Calculated properties

We ran DFT (r2SCAN) on ErPdSb (space group F-43m) and found that its bulk modulus is 100 GPa. We ran DD-r²SCANH with spin-orbit coupling on InPS<sub>4</sub> (space group I-4) (on the r2SCAN structure) and found that its theoretical least direct gap is 4.22 eV. As measured, it has a band gap of 3.44 eV. When rock-salt RbCl (space group Fm-3m) is calculated with HSEsol, the theoretical least direct gap is 6.23 eV. In experiments on it, the band gap is 8.2 eV (NaCl type). When mullite-type Bi<sub>2</sub>Ga<sub>4</sub>O<sub>9</sub> is calculated with PBE0, the bulk modulus is 101 GPa. Experimentally, it has a bulk modulus of 102 GPa (synchrotron powder XRD in diamond anvil cell).